Calculated properties

B1 NaH by r2SCAN -> volume 13.9 Å³/atom; vs observed: volume = 14.53 Å³/atom (diffraction)
CeNiC<sub>2</sub> (space group Amm2, no. 38) by LDA -> lattice constant a 3.759 Å, lattice constant b 4.466 Å, lattice constant c 5.851 Å; vs observed: a = 3.874, b = 4.546, c = 6.159 Å (orthorhombic Amm2, 293 K, single crystal XRD, on the paper's own axes)